1. K2H2P2O6·2H2O (space group P21/c): r²SCAN calculated least direct gap slope with log volume -4.69 eV, hydrostatic bulk modulus 28.7 GPa
2. FeGe(BO₃)₂ (space group P1̄, no. 2): r²SCAN+U calculated least direct gap slope with log volume -3.02 eV, log moment slope with log volume 0.01, hydrostatic bulk modulus 170 GPa
3. C₁₀H₁₂CdN₁₀O₁₂ (space group P1̄, no. 2): r²SCAN+rVV10 calculated least direct gap slope with log volume 1.24 eV, hydrostatic bulk modulus 18.4 GPa
4. CuGaAl₄Se₈ (space group P4̄2m, no. 111): r²SCAN calculated least direct gap slope with log volume -0.02 eV, hydrostatic bulk modulus 45.3 GPa
5. C₁₂H₁₀N₂O₇S₂Zn₂ (space group P1̄, no. 2): r²SCAN+rVV10 calculated least direct gap slope with log volume -1.60 eV, hydrostatic bulk modulus 19.6 GPa
6. In₃AlF₆ (space group Fmmm, no. 69): r²SCAN calculated least direct gap slope with log volume 7.56 eV, hydrostatic bulk modulus 37.6 GPa
7. barite-type PbSO₄: r²SCAN calculated least direct gap slope with log volume -3.64 eV, hydrostatic bulk modulus 53.4 GPa [expt.: bulk modulus = 59 GPa (synchrotron X-ray diffraction in a diamond anvil cell)]
8. Hf2Se3S (space group P-3m1): r²SCAN+rVV10 calculated least direct gap slope with log volume 0.97 eV, hydrostatic bulk modulus 28.3 GPa
9. SrTeO₃ (space group C2, no. 5): r²SCAN calculated least direct gap slope with log volume 0.45 eV, hydrostatic bulk modulus 36.2 GPa
10. CsPbPS₄ (space group Pnma, no. 62): r²SCAN+rVV10 calculated least direct gap slope with log volume 2.39 eV, hydrostatic bulk modulus 19.5 GPa
11. MnGa₂Se₂S₂ (space group C2, no. 5): r²SCAN calculated least direct gap slope with log volume -2.53 eV, log moment slope with log volume 0.05, hydrostatic bulk modulus 41.8 GPa
12. ScAlF₆ (space group R3̄, no. 148): r²SCAN calculated least direct gap slope with log volume -3.13 eV, hydrostatic bulk modulus 16.5 GPa
13. C₁₄H₈CdN₄O₄ (space group P2₁/c, no. 14): r²SCAN+rVV10 calculated least direct gap slope with log volume 1.69 eV, hydrostatic bulk modulus 23.1 GPa
14. K₃VO₄ (space group I4̄2m, no. 121): r²SCAN calculated least direct gap slope with log volume -0.59 eV, hydrostatic bulk modulus 37.9 GPa
15. CuSb₃(PO₄)₆ (space group R3, no. 146): r²SCAN calculated least direct gap slope with log volume -4.20 eV, log moment slope with log volume 0.02, hydrostatic bulk modulus 73.7 GPa
16. La₂CoCrO₆ (space group P2₁/c, no. 14): r²SCAN+U calculated least direct gap slope with log volume 0.49 eV, log moment slope with log volume 1.03, hydrostatic bulk modulus 179 GPa
17. BiB₂O₄(OH) (space group P3₁, no. 144): r²SCAN calculated least direct gap slope with log volume -2.68 eV, hydrostatic bulk modulus 99.9 GPa
18. MgAsSe₃ (space group R3̄, no. 148): r²SCAN+rVV10 calculated least direct gap slope with log volume -0.27 eV, hydrostatic bulk modulus 23.6 GPa
19. Cu2MoO5 (space group C2/m): r²SCAN calculated least direct gap slope with log volume 0.44 eV, log moment slope with log volume -0.04, hydrostatic bulk modulus 50.9 GPa
20. AlRuF₆ (space group R3̄, no. 148): r²SCAN calculated least direct gap slope with log volume 0.11 eV, log moment slope with log volume 0.11, hydrostatic bulk modulus 43.9 GPa
21. C₈H₄O₈Pb₂ (space group P1̄, no. 2): r²SCAN+rVV10 calculated least direct gap slope with log volume 1.06 eV, hydrostatic bulk modulus 34.9 GPa
22. K₂Sn₂Se₅ (space group C2/c, no. 15): r²SCAN+rVV10 calculated least direct gap slope with log volume 1.94 eV, hydrostatic bulk modulus 24.7 GPa
23. Ba3CuRu2O9 (space group P21/m): r²SCAN calculated least direct gap slope with log volume -0.17 eV, log moment slope with log volume 0.14, hydrostatic bulk modulus 108 GPa
24. Sr2MgBi2 (space group Cmc21): r²SCAN+rVV10 calculated least direct gap slope with log volume -0.82 eV, hydrostatic bulk modulus 28.6 GPa
25. cubic Sr₂NiMoO₆: r²SCAN+U calculated least direct gap slope with log volume 2.82 eV, log moment slope with log volume -0.02, hydrostatic bulk modulus 155 GPa
26. CH₂N₄ (space group P1, no. 1): r²SCAN+rVV10 calculated least direct gap slope with log volume 0.96 eV, hydrostatic bulk modulus 14.2 GPa
27. KBi₃O₄Br₂ (space group Amm2, no. 38): r²SCAN calculated least direct gap slope with log volume -1.21 eV, hydrostatic bulk modulus 38.3 GPa
28. C₁₂H₃₂N₂O₂₀P₄Sn₆ (space group P1̄, no. 2): r²SCAN+rVV10 calculated least direct gap slope with log volume 3.58 eV, hydrostatic bulk modulus 23.1 GPa
29. Au₃InTiTe₄ (space group P4̄3m, no. 215): r²SCAN+rVV10 calculated least direct gap slope with log volume 3.33 eV, hydrostatic bulk modulus 43.3 GPa
30. FeO (space group C2/m): r²SCAN+U calculated least direct gap slope with log volume -2.52 eV, log moment slope with log volume 0.09, hydrostatic bulk modulus 143 GPa [expt.: FeO (wustite, Fm-3m): bulk modulus = 152.3 GPa]
31. LaCuFeO₄(O₂) (space group P1, no. 1): r²SCAN+U calculated least direct gap slope with log volume 1.82 eV, log moment slope with log volume 0.13, hydrostatic bulk modulus 66.7 GPa